With PBEsol, we obtain for scheelite-type ZrGeO4 (+0.8% (100) biaxial strain) an average volume per atom of 10.5 Å^3/atom. Experiment gives unstrained ZrGeO4 (I41/a) a volume of 10.41 Å³/atom (diffraction).
Calculations on FeC2 (Cmmm) (on the lattice of FeB2) with HSE06 yield a calculated band gap of 0.00 eV.
Calculations on Ag (R-3m, rhombohedral) with HSE06 yield an average volume per atom of 17.7 Å^3/atom. When Ag (Fm-3m) is measured, the volume is 17.05 Å³/atom (293 K, diffraction).
With CAM-B3LYP, we obtain for YIn2AlN4 (I-4, tetragonal) (using the ScIn2AlN4 cell parameters) a calculated band gap of 5.47 eV.
Calculations on Ga7AlAs7P (R3m, rhombohedral) with PET-MAD-S 1.6+D3(BJ) (machine-learned potential) yield an enthalpy of formation of -0.47 eV per atom.
With PBEsol on HSE06 bands+SOC, we obtain for Zn2MgO3 (P-3m1, trigonal) an electron mobility (directional average, 300 K) of 266.8 cm²/Vs, an electron mobility in the ab plane at 300 K of 259.1 cm²/Vs and a c-axis component of the electron mobility tensor at 300 K of 282.4 cm²/Vs.
With PBEsol, we obtain for La3Zn2Si (P4/mmm, tetragonal) (remark: without LO-TO splitting) a highest optical phonon frequency at Γ of 236 cm^-1.
With PBEsol, we obtain for Au2GeTe3 (Imm2) a bulk modulus of 57 GPa.
Calculations on AlBN2 (Pmn21, orthorhombic) (-0.5% (001) biaxial strain) with r2SCAN (remark: without LO-TO splitting) yield a highest optical phonon frequency at Γ of 1010 cm^-1.
With PBEsol, we obtain for InBiO4 (Cmmm) (-1.5% biaxial strain in the (001) plane) a calculated band gap of 0.00 eV.
With HSE06, we obtain for CaC2N2Se2 (C2/c, monoclinic) (+3.6% axial strain along [010] at fixed cross-section) a calculated band gap of 4.05 eV.
With PBEsol, we obtain for Cs4STe (R-3m, rhombohedral) a C33 of 20.43 GPa, a C44 of 5.95 GPa, a Poisson's ratio (Voigt–Reuss–Hill average) of 0.342, a vL (polycrystal) of 2.248 km/s, a shear sound speed (polycrystalline) of 1.101 km/s and a Debye temperature ΘD from the average sound velocity of 100.1 K.